crystal & symmetry & case & lab value & method & result \\
\hline
anatase-type TaNO & - & biaxially strained by -3% in the (001) plane & unstrained TaNO (P21/c): volume = 10.76 Å³/atom (diffraction) & optB88-vdW & mean atomic volume 13 A^3/atom \\
monoclinic WP$_{2}$ & C2/m & - & - & DFT-LDA & density of states N(E) averaged over approximately E$_{F}$ ± 0.2 eV 0.289 states/eV per atom \\